Within r2SCAN, Pd21 Rh3 Y8 [P4mm] is found to have an atomic volume of 17 Å^3/atom.
Within r²SCAN+rVV10, Mo2OsAs7 [I4/mmm] is found to have a net magnetization of 0.0 μB/atom.
Ag2CdSi2P4 [I-4] was studied in HSE06, where its computed smallest direct gap equals 1.43 eV and its computed band gap with SOC equals 1.30 eV.
Rb2 S8 Sn2 Zn3 [C2] was studied in r2SCAN, where its net magnetization equals 0.0 μB/atom.
Within r2SCAN, Ba7Ru8O32 [P1] is found to have a formation energy from the elements of -1.7 eV atom⁻¹.
Au1 Ca7 O16 Sr8 [P1̄] was studied in r²SCAN0, where its volumetric mass density equals 4.83 g/cm3 and its E_compound − E_competing phases equals 101 meV per atom.
Within r2SCAN, Co2 Ge1 Mn1 [Cmcm] is found to have a largest atomic magnetic moment of 3.23 μB, a Js of 1.27 T, a modulus of the electron spin polarization P(EF) of 60 % and a lowest energy among non-FM spin configurations, referenced to FM of 91 meV per magnetic atom. When Co2 Ge1 Mn1 (Fm-3m) is measured, the saturation magnetisation is 1.307 T (bulk). When Co2 Ge1 Mn1 (Fm-3m) is measured, the ordered moment is 3.25 μB (for Mn, XMCD).
Within r2SCAN, Zn3Ga2Sn2SiN8 [Pc] is found to have a bulk modulus B0 of 175 GPa.
Within HSE06, O9 Si4 Sr1 [Ima2] is found to have a Nv*K* (electrons, HSE06) of 1, a HSE06 electron effective mass along the lightest direction of 0.51 m₀, a HSE06 electron effective mass along the heaviest direction of 0.52 m₀, a minimum vertical separation between the two lowest conduction bands near the CBM (HSE06) of 0.93 eV, an assured Fermi surface complexity factor for electrons from HSE06 of 1 and an assured m*_DOS,e (HSE06) of 0.51 m₀.
Within r2SCAN, Ba1 S32 Sc31 [Pm] (remark: the magnetic order is undecided) is found to have a net magnetization of 0.0 μB/atom.
Within HSE06 (on a learned potential's structures, which DFT didn't relax again where its forces were small, with any size correction from that potential's own relaxations, and in HSE06's lattice), Al1 B2 O6 Sc1 [R3̄] (ion: Cu, by: interstitial, directions: 1) is found to have a lowest barrier to long-range interstitial Cu migration with the HSE06 hybrid functional of 0.33 eV.
Ni1 Pt1 [R3̄m] was studied in r2SCAN, where its formation energy from the elements equals 0.0 eV atom⁻¹. In the lab, Ni1 Pt1 (P4/mmm) shows a formation enthalpy of -19 kJ/mol (298 K, calorimetry).
Within r2SCAN, Au1 Hf4 Te8 [P3̄m1] is found to have an elastic shear modulus of 17 GPa and an E-modulus of 45 GPa.
Within HSE06, antiperovskite Sr₃BiN is found to have a computed smallest direct gap of 0.92 eV. When Sr3BiN (Pm-3m) is measured, the band gap is 0.89 eV (powder, diffuse reflectance).
Within r²SCAN+rVV10, C12 Ga2 Li5 [P3̄m1] is found to have a volumetric mass density of 2.74 g/cm3, an E_compound − E_competing phases of 20 meV per atom, an E_coh of 5.71 eV atom⁻¹ and a DOS(EF) of 0.17 per eV per atom.
Within HSE06, Lu2TeSIBr [P21/m] is found to have an atomic volume of 39 Å^3/atom.